Simulation summary

| Compound | Symmetry | Case | Functional | Remark | Result | measured |
|---|---|---|---|---|---|---|
| CaSnWO6 | #149 | - | r2SCAN | - | shear modulus 50 GPa; Young's modulus 129 GPa | - |
| RhNbO4 | #109 | - | DD-RSH-CAM with spin-orbit coupling | - | theoretical excess of the least direct gap over the band gap by DD-RSH-CAM 0.00 eV | - |
| MnFe | #221 | - | r2SCAN | - | density 7.26 g/cm³; energy above competing phases 133 meV/atom; cohesive energy 3.81 eV/atom; states at Fermi level 0.52 per eV per atom | - |
| PrReOsSi2 | #119 | - | Meep, on r2SCAN | - | contrast of the mask's dense lines 97.0 %; mask's difference in best focus between two pitches 5.5 nm | - |
| LaPd | Pm-3m | (111) surface | r2SCAN | - | surface energy 0.90 J/m² | - |
| Cu3As | I-43d | - | r2SCAN | - | net magnetic moment 0.00 μB per atom | - |
| La2MgO4 | #64 | (100) surface | r2SCAN | may be polar | surface energy 2.37 J/m² | - |
| Pb3Mo2O9 | #166 | - | r2SCANh, of the electrons alone, at long wavelengths | - | birefringence 0.169; refractive index 2.612 | - |
| Ag2GaBO4 | #82 | - | Boltzmann equation in r2SCAN | - | share of the lattice thermal conductivity that is tunnelling between modes at 300 K by the Boltzmann equation in r2SCAN 19.92 %; ratio of the best direction's lattice thermal conductivity to the worst's at 300 K by the Boltzmann equation in r2SCAN 1.31; lattice thermal conductivity in its worst direction at 300 K by the Boltzmann equation in r2SCAN 1.22 W/(m K); mean width of the phonons, as a share of their frequency, at 300 K by the Boltzmann equation in r2SCAN 5.02 %; mean lattice thermal conductivity at 300 K by the Boltzmann equation in r2SCAN 1.47 W/(m K) | - |
| M'-yttrium tantalate | - | (010) surface | r2SCAN | - | ionization potential 7.87 eV | - |
| Y2Cu2O5 | Pna21 | temperature: 300 | Boltzmann equation in PET-OMat, on a structure that the potential relaxed and DFT didn't | without scattering by spins | mean lattice thermal conductivity at 300 K by the Boltzmann equation in a learned potential 6.57 W/(m K); mean lattice thermal conductivity with one isotope of each element at 300 K by the Boltzmann equation in a learned potential 6.61 W/(m K) | - |
| MoReSi2 | P21 | (100) surface | r2SCAN | - | surface energy 2.40 J/m² | - |
| half-Heusler MgCuSb | F-43m | - | r2SCAN+rVV10 | - | volume 19.5 Å³ per atom | volume = 19.55 Å³/atom (diffraction) |
| ScAl3O6 | #8 | (100) surface | r2SCAN | - | surface energy 0.73 J/m² | - |
| rock-salt yttrium monotelluride | #225 | (100) surface | r2SCAN | - | surface energy 0.30 J/m² | - |
| Ag2CuCo3O6 | P-3m1 | - | r2SCAN+U | - | theoretical band gap 1.47 eV | - |
| TlAl3As4 | #121 | - | HISS | - | theoretical band gap by HISS 1.91 eV; theoretical excess of the least direct gap over the band gap by HISS 0.07 eV | - |
| MgFeV4O12 | #15 | - | r2SCAN+U | - | density 3.18 g/cm³; energy above competing phases 18 meV/atom | - |
| Cd3BeSe4 | #215 | (331) surface | r2SCAN+rVV10 | - | surface energy 0.63 J/m² | - |
| LiMgGa2AlTe4 | #14 | - | r2SCAN+rVV10 | - | bulk modulus 38 GPa | - |
| CsInSb2As2 | #20 | temperature: 300 | Boltzmann equation in PET-MAD, on a structure that the potential relaxed and DFT didn't | - | share of the lattice thermal conductivity that is tunnelling between modes at 300 K by the Boltzmann equation in a learned potential 7.07 %; share of the heat-carrying phonons' scattering that is by four-phonon collisions at 300 K by the Boltzmann equation in a learned potential 14.9 %; free path beyond which half of the heat is carried at 300 K by the Boltzmann equation in a learned potential 14.0 nm; lattice thermal conductivity along a at 300 K by the Boltzmann equation in a learned potential 1.28 W/(m K); lattice thermal conductivity along b at 300 K by the Boltzmann equation in a learned potential 0.79 W/(m K); lattice thermal conductivity along c at 300 K by the Boltzmann equation in a learned potential 0.24 W/(m K) | - |
| Y4AsSe3 | #123 | - | r2SCAN | - | net magnetic moment 0.00 μB per atom | - |
| PdSb4O6 | #227 | - | r2SCAN+rVV10 with the gap of HSE06, with independent particles | - | film's extinction coefficient k at 248 nm 1.36; film's refractive index n at 248 nm 2.02 | - |
| MgCl2 (magnesium dichloride) | #227 | - | PBE0 | - | net magnetic moment 0.00 μB per atom | - |
| Pd2SeI2 | #92 | - | r2SCAN | - | shear modulus 4 GPa; Young's modulus 11 GPa | - |
| Hf3OS5 | #8 | - | r2SCAN+rVV10 | - | shear modulus 25 GPa; Young's modulus 62 GPa | - |
| LuCu2InTe4 | #82 | temperature: 600, bands: hse06, carriers: holes, doping: 19 | strained cells' stresses (r2SCAN) | - | longitudinal modulus, as AMSET was given it 66 GPa | - |
| Bi3Os2ReO11 | #48 | - | r2SCAN | - | formation energy -1.33 eV per atom | - |
| MgSc3Ti9N14 | #146 | - | r2SCAN | - | density 4.76 g/cm³; energy above competing phases 21 meV/atom; cohesive energy 6.43 eV/atom; states at Fermi level 0.26 per eV per atom | - |
| chalcopyrite copper aluminium diselenide | - | (102) surface | r2SCAN | - | surface energy 0.53 J/m² | - |
| Sc4Zr2Si3B3Se3 | #189 | - | r2SCAN | - | volume 15.8 Å³ per atom | - |
| Sc2SnS5 | #12 | temperature: 300 | r2SCAN | - | lattice thermal conductivity in its best direction at 300 K by the Boltzmann equation in r2SCAN 8.71 W/(m K); mean lattice thermal conductivity with one isotope of each element at 300 K by the Boltzmann equation in r2SCAN 4.98 W/(m K); share of the heat-carrying phonons' scattering that is by four-phonon collisions at 300 K by the Boltzmann equation in r2SCAN 6.8 %; free path beyond which half of the heat is carried at 300 K by the Boltzmann equation in r2SCAN 40.8 nm; lattice thermal conductivity along a at 300 K by the Boltzmann equation in r2SCAN 2.09 W/(m K); lattice thermal conductivity along b at 300 K by the Boltzmann equation in r2SCAN 8.71 W/(m K) | - |